First-principles data

Formula	Space group	System	Method	Remark	top zone-centre optical mode [cm⁻¹]	lab value
NiSiO3	R-3, No. 148	-	DFT (r2SCAN)	without LO-TO splitting	790	-
CuNO3	R-3c, No. 167	-	PBEsol+U	without LO-TO splitting	1294	-
Zr2Si2TeSe	P4mm	-	DFT (PBEsol)	without LO-TO splitting	337	-
AlBN2	Pm, No. 6	-	rVV10	without LO-TO splitting	1397	-
ZnSr2Mg	Fm-3m, No. 225	-	DFT (PBEsol)	without LO-TO splitting	175	-
CuSn2	Fm-3m	-	DFT (LDA)	without LO-TO splitting	134	-
Al4N2PAs	I-42m, No. 121	-	hybrid DFT (HSE06)	without LO-TO splitting	551	-
TiNH	F-43m, No. 216	-	BLYP	without LO-TO splitting	1040	-
scheelite-type MoCaO4	I41/a, No. 88	-	DFT (r2SCAN)	without LO-TO splitting	895	highest zone-centre phonon 879 cm⁻¹ (spontaneous Raman)
Mo3WC4	P-6m2, No. 187	-	DFT (PBEsol)	without LO-TO splitting	695	-
AlCoMn2	F-43m, No. 216	-0.5% uniaxial strain along [001]	DFT (PBEsol)	doubtful; without LO-TO splitting	382	-
CoRh7	Fm-3m, No. 225	-	DFT (PBEsol)	not the ground state; without LO-TO splitting	264	-
NbTaRuC	P-6m2	-	DFT (PBEsol)	without LO-TO splitting	659	-
GaRuZr	Imma, No. 74	-	DFT (PBEsol)	without LO-TO splitting	341	-
δ-SnAu	P63/mmc, No. 194	-1.2% biaxial strain in the (0001) plane	vdW-DF	without LO-TO splitting	133	-
ZnSe	P3m1, No. 156	+3% biaxial strain in the (0001) plane, other dimensions held	DFT (PBEsol)	without LO-TO splitting	230	unstrained ZnSe (zinc blende, F-43m): highest zone-centre phonon 205 cm⁻¹ (powder, 300 K, Raman scattering)
GaAl4As2Bi3	I-4m2, No. 119	-	DFT (r2SCAN)	without LO-TO splitting	342	-
Mo2N	R-3m, No. 166	at 4 GPa	hybrid DFT (HSE06)	without LO-TO splitting	677	-
LiAgIn2	Fm-3m	-	GAM	without LO-TO splitting	305	-
AgNb8	I4/mmm, No. 139	-	DFT (r2SCAN)	without LO-TO splitting	226	-
VO2	P63/mmc, No. 194	-	rVV10	without LO-TO splitting	715	VO2 (low-temperature phase, P21/c): highest zone-centre phonon 710 cm⁻¹ (infrared-active, E perpendicular to a_m, infrared spectroscopy)
CsRbS	P4/nmm, No. 129	-	DFT (PBEsol)	without LO-TO splitting	204	-
OsNaRbO4	I-4, No. 82	-	WC	without LO-TO splitting	886	-
AlB2N3	Imm2, No. 44	at 6 GPa	DFT (r2SCAN)	without LO-TO splitting	975	-
ZnCd2Mg2S5	I-4m2, No. 119	-	DFT (PBEsol)	without LO-TO splitting	394	-
Li3PSe4	P-43m, No. 215	-	B1WC	without LO-TO splitting	477	-
Nb3TiC2N2	P4/mmm, No. 123	-	PET-OMat-S (machine-learned potential)	without LO-TO splitting	569	-
AgRbCl2	P4/nmm, No. 129	-	PET-OMat-S (machine-learned potential)	without LO-TO splitting	218	-
SeS	P1, No. 1	-1.5% biaxial strain in the (010) plane	r²SCAN+D3(BJ)	doubtful: it relaxed to a cell whose proportions differ from the given one's by over 8%; without LO-TO splitting	447	-
AuAgPt2Zr8	I4/mmm, No. 139	-2.4% biaxial strain in the (100) plane	EAM (force field)	without LO-TO splitting	201	-
SnAuAs	R3m, No. 160	-	PET-OMat-S (machine-learned potential)	without LO-TO splitting	252	-
CsCl-type PdMn	-	+1.2% biaxial strain in the (001) plane	DFT (r2SCAN)	not the ground state; without LO-TO splitting	210	-